DFT results

compound & space group & system & method & remark & result & measured \\
\hline
In3Ga2NAs4 & Cm & - & GGA-PBEsol & - & formation energy -0.16 eV/atom & - \\
Y4O3 & R-3m & at 4 GPa & GGA-PBEsol & - & density of states within about 0.2 eV of the Fermi level 0.432 states/eV per atom & - \\
monoclinic NiRu$_2$CoLa$_2$ & C2/m, #12 & same cell size and shape as La$_2$IrRu$_2$Ni & r²SCAN & - & density of states within about 0.2 eV of the Fermi level 0.723 states/eV per atom; spin polarisation near the Fermi level -31.89 %; largest spin moment on one atom 1.565 μB & - \\
rhombohedral Hg$_3$MgS$_2$Se$_2$ & R3m, #160 & - & HSE & - & computed smallest direct gap 0.469 eV & - \\
monoclinic AsOFCl$_2$ & P2$_1$/c, #14 & - & r2SCAN+D3(BJ) & doubtful & hole mass (harmonic mean over directions) 5.946 m_e & - \\
C14 Co$_2$Ta & P6$_3$/mmc, #194 & +3.6% biaxial strain parallel to (10$\bar{1}$0) & r²SCAN & - & density of states within about 0.4 eV of the Fermi level 1.420 states/eV per atom; energy relative to the unstrained cell 43.66 meV/atom; mean in-plane stress, positive in tension 14.91 GPa & - \\
SrCaTi4O10 & P1 & on the lattice of SrCaGe4O10 & WC & - & computed band gap 2.87 eV & - \\
Hg3ZnSe4 & Amm2 & +0.5% biaxial strain in the (100) plane & r²SCAN & - & lattice constant a 4.245 Å; lattice constant b 8.616 Å; lattice constant c 12.22 Å; density 7.302 g/cm³; mean distance to the nearest neighbour 2.576 Å; shortest distance from Hg to its first shell of neighbours 2.649 Å & - \\
BaPd2As2 & P4/mmm & at 3 GPa & DFT-LDA & doubtful: it includes the strain energy of another functional's geometry & enthalpy relative to the I4/mmm structure 24.69 meV/atom & - \\
orthorhombic In$_4$PAs$_3$ & Amm2, #38 & - & r²SCAN & - & computed band gap 0.27 eV & - \\
Ba2TaPt4Si3 & P-4m2 & - & GGA-PBEsol & - & density of states within about 0.2 eV of the Fermi level 0.588 states/eV per atom; shear modulus (Hill average) 43.55 GPa; Young's modulus (Hill average) 117.1 GPa; elastic constant C11 189.7 GPa; elastic constant C12 91.00 GPa; elastic constant C13 99.17 GPa & - \\
TiTa4Fe5 & P4/mmm & -2.4% biaxial strain in the (001) plane & PET-OMat-S (machine-learned potential) & - & energy relative to the unstrained cell 14.27 meV/atom; mean in-plane stress, positive in tension -6.721 GPa & - \\
trigonal SrSiV$_2$O$_8$ & P$\bar{3}$m1, #164 & - & HSE06+BSE & - & binding energy of the lowest direct exciton 1.699 eV; energy of the lowest bright exciton 3.243 eV; refractive index at 589 nm with excitons 2.002 & - \\
orthorhombic Co1 Ni1 Pt1 Si3 & Pmm2 & - & PET-OMat-S (machine-learned potential) & doubtful: it relaxed to a cell whose proportions differ from the given one's by over 8% & volume 13.8 Å³/atom & - \\
TaFe4Au & F-43m & - & EAM (force field) & without LO-TO splitting & highest zone-center phonon 438 cm-1 & - \\
trigonal Co$_2$HfP$_2$ & P$\bar{3}$m1, #164 & - & GGA-PBEsol & - & density of states within about 0.2 eV of the Fermi level 0.790 states/eV per atom & - \\
Ba7ScBi2O2 & I4/mmm & - & vdW-DF-cx & - & density of states within about 0.4 eV of the Fermi level 0.784 states/eV per atom & - \\
Mn2IrRh2PtAl2 & I-4 & - & HSE & doubtful: it includes the strain energy of another functional's geometry & formation energy -0.99 eV/atom & - \\
tetragonal AlCu$_3$Ag$_4$ & I4/mmm, #139 & - & r²SCAN & - & elastic constant C33 133.3 GPa; elastic constant C44 64.78 GPa; Poisson's ratio (Hill average) 0.377; longitudinal speed of sound in a polycrystal 4.298 km/s; transverse speed of sound in a polycrystal 1.913 km/s; elastic Debye temperature 261.9 K & - \\
trigonal Ge$_2$Sb$_2$Se$_5$ & P3m1, #156 & - & rev-vdW-DF2 & - & volume 24.9 Å³/atom & - \\
trigonal copper(I) hexafluoroantimonate & P$\bar{3}$m1, #164 & - & GGA-PBEsol & doubtful & energy relative to the R-3 order 116.2 meV/atom & - \\
CSe2 & P42/mnm & at 0.5 GPa & HSE06+D3 & - & volume 31.4 Å³/atom & - \\
ludlamite H$_8$Fe$_3$P$_2$O$_{12}$ & - & - & CHGNet 0.3.0 (machine-learned potential) & - & volume 9.3 Å³/atom & volume = 8.92 Å³/atom (4 K, diffraction) \\
tetragonal MgBa$_4$O$_5$ & I4/m, #87 & - & HSE & - & density 5.799 g/cm³; mean distance to the nearest neighbour 2.419 Å; lattice constant a 8.320 Å; lattice constant c 5.407 Å; mean distance from the Mg site to its 6 nearest neighbours 2.398 Å & - \\
C2H6Br5SeTa & Cmc21 & - & HSE06+D3(BJ) & - & computed smallest direct gap 2.920 eV; hole mass (harmonic mean over directions) 2.043 m_e & - \\
trigonal SnMg$_2$S$_2$Te & P3m1, #156 & - & HSE03 & - & computed band gap 0.80 eV & - \\
trigonal MoY$_2$Pb$_3$O$_9$ & P$\bar{3}$m1, #164 & - & GGA-PBEsol & - & volume 14.8 Å³/atom & - \\
Mg2Ni2Ga3 & C2/m & - & SevenNet-l3i5 (machine-learned potential) & - & formation energy -0.36 eV/atom & - \\
tetragonal CoTa$_8$ & I4/mmm, #139 & -1% biaxial strain parallel to (001) & GGA-PBEsol & - & density of states within about 0.2 eV of the Fermi level 0.828 states/eV per atom; energy relative to the unstrained cell 3.109 meV/atom; mean in-plane stress, positive in tension -3.011 GPa & - \\
tetragonal Al$_2$Nb$_3$ & P4/mbm, #127 & P = 10 GPa & GGA-PBEsol & - & volume 15.9 Å³/atom & - \\
trigonal Bi$_2$Ti$_3$TaP$_2$ & P3m1, #156 & - & PET-MAD-S 1.6 (machine-learned potential) & - & elastic constant C44 97.63 GPa; Poisson's ratio (Hill average) 0.253; longitudinal speed of sound in a polycrystal 4.818 km/s; transverse speed of sound in a polycrystal 2.771 km/s; elastic Debye temperature 344.8 K & - \\
D022 Pt$_3$V & I4/mmm, #139 & uniaxially strained by -2% along [001] & MEAM (force field) & - & energy relative to the unstrained cell 6.663 meV/atom; uniaxial stress, positive in tension -8.002 GPa & - \\